Compound; Symmetry; Case; Functional; Remark; Result; observed
Co2Al2Sn; P-3m1; -; r²SCAN-L; -; electronic DOS in a window of about ±0.2 eV centered on the Fermi energy 0.707 states/eV per atom; -
tetragonal Nb3TaMo4; P4/mmm; -; rSCAN; -; electronic DOS in a window of about ±0.2 eV centered on the Fermi energy 0.624 states/eV per atom; -
Co3Ni4; C2/m; -; PBEsol+SOC; -; "electronic DOS in a window of about ±0.2 eV centered on the Fermi energy 1.140 states/eV per atom; largest atomic spin magnetic moment 1.693 μ_B; maximum absolute local orbital moment 0.075 μ_B"; -
V2AlC MAX phase; P63/mmc; -2.4% biaxial strain in the (11-20) plane; vdW-DF2; -; "electronic DOS in a window of about ±0.2 eV centered on the Fermi energy 0.607 states/eV per atom; E_strain 15.78 meV atom⁻¹; average in-plane stress (tensile positive) -8.527 GPa"; -
Ta6FeBi2; P-62m; on the lattice of Zr6FeBi2; DFT-r2SCAN; -; electronic DOS in a window of about ±0.2 eV centered on the Fermi energy 1.167 states/eV per atom; -
orthorhombic V2WSi6; C222; -; rMS-RPBEl; -; electronic DOS in a window of about ±0.2 eV centered on the Fermi energy 0.443 states/eV per atom; -
NiAgPd2Al2; P3m1; -; SCAN+rVV10; -; electronic DOS in a window of about ±0.2 eV centered on the Fermi energy 0.411 states/eV per atom; -
tetragonal PtCo3Al4; P4/mmm; -; DFT-PBEsol; -; "electronic DOS in a window of about ±0.2 eV centered on the Fermi energy 0.340 states/eV per atom; polycrystalline shear modulus in the Voigt-Reuss-Hill approximation 108.4 GPa; polycrystalline Young's modulus (Hill) 274.7 GPa; elastic tensor component C11 358.8 GPa; elastic tensor component C12 88.63 GPa; elastic tensor component C13 152.9 GPa"; -
RuPd2Si4; R-3m; -; DFT-HSE06; -; electronic DOS in a window of about ±0.2 eV centered on the Fermi energy 0.293 states/eV per atom; -
W4AuGeC2; P-6m2; on the lattice of Cr4AuGeC2; DFT-r2SCAN; -; electronic DOS in a window of about ±0.2 eV centered on the Fermi energy 0.515 states/eV per atom; -
monoclinic ZrTa3Pt2Ge4; Cm; under uniaxial strain of +1% in the [001] direction; DFT-r2SCAN; -; "electronic DOS in a window of about ±0.2 eV centered on the Fermi energy 0.341 states/eV per atom; E_strain 0.599 meV atom⁻¹; uniaxial stress (+ tensile, − compressive) 1.283 GPa"; -
tetragonal MnCoZn2; P4/mmm; -; DFT-r2SCAN; -; "electronic DOS in a window of about ±0.2 eV centered on the Fermi energy 0.405 states/eV per atom; average Fermi velocity 5.417 10⁵ m/s; spin polarisation in the vicinity of the Fermi level -32.31 %; largest atomic spin magnetic moment 3.648 μ_B; local orbital moment on the most magnetic species 0.002 μ_B"; -
orthorhombic YCu; Cmcm; -; DFT-HSE06; -; "electronic DOS in a window of about ±0.2 eV centered on the Fermi energy 0.627 states/eV per atom; average Fermi velocity 3.821 10⁵ m/s; polycrystalline shear modulus in the Voigt-Reuss-Hill approximation 22.12 GPa; polycrystalline Young's modulus (Hill) 59.59 GPa; VRH Poisson's ratio 0.347; longitudinal acoustic velocity (polycrystalline average) 4.056 km s⁻¹"; YCu (Pm-3m): Poisson's ratio = 0.3 (from measured elastic constants)
trigonal Au2In2Sb; P-3m1; (0001) in-plane biaxial strain of -1%; PBEsol+D3; doubtful; electronic DOS in a window of about ±0.2 eV centered on the Fermi energy 0.376 states/eV per atom; -
SrZn2Au2Al2; R-3m; -; DFT-PBEsol; -; "electronic DOS in a window of about ±0.2 eV centered on the Fermi energy 0.455 states/eV per atom; elastic tensor component C11 126.1 GPa; elastic tensor component C12 73.68 GPa; elastic tensor component C13 51.90 GPa; elastic tensor component C33 72.08 GPa; elastic tensor component C44 -11.76 GPa"; -
Sc4AsSe4; C2/m; on the lattice of Sc4AsTe4; DFT-r2SCAN; -; "electronic DOS in a window of about ±0.2 eV centered on the Fermi energy 0.409 states/eV per atom; polycrystalline shear modulus in the Voigt-Reuss-Hill approximation 27.91 GPa; polycrystalline Young's modulus (Hill) 61.34 GPa; VRH Poisson's ratio 0.099; longitudinal acoustic velocity (polycrystalline average) 3.977 km s⁻¹; polycrystalline shear wave velocity 2.654 km s⁻¹"; -